* monoclinic Ga2Se3: r²SCAN+rVV10 shear modulus 25 GPa, Young's modulus 61 GPa; vs measured: Ga2Se3 (F-43m): Young's modulus 60.5 GPa (Berkovich nanoindentation)
* cubic Ca2Nb2O7 (space group Fd-3m): DFT (r2SCAN) shear modulus 101 GPa, Young's modulus 248 GPa
* cubic perovskite O3SrV: DFT (r2SCAN) shear modulus 114 GPa, Young's modulus 287 GPa; vs measured: shear modulus 90 GPa, Young's modulus 224 GPa
* tetragonal ordered CdTe0.5S0.5 (space group P-4m2): r²SCAN+rVV10 shear modulus 14 GPa, Young's modulus 39 GPa
* tetragonal KO5Sr2Ta (space group I4/mcm): DFT (r2SCAN) shear modulus 34 GPa, Young's modulus 84 GPa
* cubic Ge2O7Sc2 (space group Fd-3m): DFT (r2SCAN) shear modulus 137 GPa, Young's modulus 344 GPa
* orthorhombic GaTa (space group Cmcm): DFT (r2SCAN) shear modulus 78 GPa, Young's modulus 205 GPa
* KNaNb2O6 (space group Pm): DFT (r2SCAN) shear modulus 52 GPa, Young's modulus 137 GPa; vs measured: K0.5Na0.5NbO3 (alloy, Amm2): Young's modulus 102 GPa (298 K, poled ceramic, constant field); KNaNb2O6 (alloy, Amm2): shear modulus 47.2 GPa (resonant ultrasound spectroscopy)
* CsPd2Sb (space group Pmmn): r²SCAN+rVV10 shear modulus 15 GPa, Young's modulus 39 GPa
* Ga3Na3O12Te2 garnet: DFT (r2SCAN) shear modulus 64 GPa, Young's modulus 161 GPa
* trigonal Bi4CaMg5 (space group P-3m1): r²SCAN+rVV10 shear modulus 21 GPa, Young's modulus 54 GPa
* orthorhombic Mg3Ni2Sc2 (space group Cmmm): DFT (r2SCAN) shear modulus 27 GPa, Young's modulus 71 GPa